First-principles data

Compound & Space group & Case & Functional & Remark & Result & experiment \\
\hline
BaPd5 & P6/mmm & - & LDA & - & density of electronic states g(E) within roughly 0.2 eV on either side of the Fermi level 0.895 states/eV per atom & - \\
ScInAl2N4 & Aem2 & - & GGA-PBE & - & formation energy -0.99 eV atom⁻¹ & - \\
CoFe & Cmmm & - & SCAN & - & density of electronic states g(E) within roughly 0.2 eV on either side of the Fermi level 0.485 states/eV per atom; Fermi velocity averaged over the Fermi surface 5.726 10⁵ m/s; spin polarization near the Fermi level -43.57 %; maximum spin magnetic moment on a single atom 2.781 μ_B & CoFe (CuZn type, Pm-3m): ordered moment = 3 μB (for Fe, ordered state) \\
Nb2WMoS6Se2 & - & sheet, -0.75% biaxial strain in its plane & GGA-PBEsol & - & average nearest-neighbor distance 2.426 Å; vertical height h between the lowest and highest atoms 3.293 Å; shortest S–X distance (X in the first shell) 2.394 Å; d_max from S to its first coordination shell 2.448 Å & - \\
CoPdNi2Si8 & Cm & biaxially strained by +0.8% in the (010) plane & r²SCAN & - & density of electronic states g(E) within roughly 0.4 eV on either side of the Fermi level 0.198 states/eV per atom; strain energy per atom 1.467 meV per atom; mean in-plane stress (negative in compression) 2.207 GPa & - \\
CdHgSeTe & R3m & +0.5% uniaxial strain along [0001] & PET-OMAD-S (machine-learned potential) & - & cell volume per atom 31.5 Å³ per atom & - \\
In3Na5O4 & Pmm2 & -0.5% strain applied along the [010] axis & r²SCAN & - & cell volume per atom 17.8 Å³ per atom & - \\
Rb2PtCl4 & P4/mmm & +3% strain applied along the [110] axis & MACE-MPA-0+D3(BJ) (machine-learned potential) & - & strain energy per atom 1.459 meV per atom; uniaxial tensile stress (negative in compression) 0.487 GPa & - \\
Sc2GeSb2Se7 & P-3m1 & +0.75% biaxial strain in the (0001) plane & rev-vdW-DF2 & doubtful & mh* (harmonic average over directions) 0.779 m₀ & - \\
LaNbSe6 & - & sheet & r²SCAN & - & density of electronic states g(E) within roughly 0.2 eV on either side of the Fermi level 0.280 states/eV per atom & - \\
Sc2In3AlN6 & Pm & - & r²SCAN & - & CBM effective mass 0.41 m₀ & - \\
rhombohedral CrBr3 & - & - & rev-vdW-DF2 & - & cell volume per atom 26.3 Å³ per atom & volume = 25.74 Å³/atom (diffraction) \\
TaNbFe4Ga2 & R-3m & - & MACE-MPA-0 (machine-learned potential) & - & minimum optical phonon frequency ω_min at the Γ point (imaginary modes negative) 118.7 1/cm & - \\
LaFeTi2O6 & I-42m & - & r²SCAN & - & calculated energy gap 0.00 eV & - \\
K2Ag2SeTe & P4mm & biaxially strained by -1% in the (001) plane & GGA-PBEsol & - & a-axis lattice constant 4.529 Å; length of lattice vector c 7.827 Å; calculated density 5.178 g cm⁻³; average nearest-neighbor distance 2.986 Å; shortest Se–X distance (X in the first shell) 2.794 Å; d_max from Se to its first coordination shell 2.794 Å & - \\
V2S5 & Pbam & under an applied pressure of 10 GPa & GGA-PBE & - & net spin moment 0.17 μ_B/atom & - \\
MnFe2Co & Imm2 & - & GGA-PBE & - & net spin moment 2.03 μ_B/atom & - \\
NiO8Cl2 & - & sheet, -0.5% biaxial strain in its plane & GGA-PBEsol & - & ionisation energy 7.70 eV & - \\
BaTiO3 & Pm-3m & in the SrTiO3 lattice & SevenNet-l3i5 (machine-learned potential) & without LO-TO splitting & highest-frequency Γ mode without LO–TO splitting 507 1/cm & unstrained BaTiO3 (tetragonal perovskite, P4mm): highest zone-centre phonon = 520 cm⁻¹ (powder, 300 K, Raman spectroscopy) \\
BAs & Fmm2 & - & r²SCAN+rVV10 & - & calculated energy gap 0.26 eV & BAs (cubic (zinc blende), F-43m): band gap = 1.82 eV (single crystal, 300 K, UV-visible absorption) \\
Zr4C3N & R-3m & biaxially strained by -1.5% in the (0001) plane & vdW-DF2 & - & calculated energy gap 0.00 eV & - \\
AlBN2 & Cm & - & GGA-PBE & - & cell volume per atom 8.8 Å³ per atom & - \\
HfTi3O8 & C2/m & +3.6% [001]/[010] shear strain & r²SCAN & - & calculated min. direct gap 2.324 eV & - \\
Ni2PdIn3 & Cmmm & - & WC & - & density of electronic states g(E) within roughly 0.2 eV on either side of the Fermi level 0.501 states/eV per atom & - \\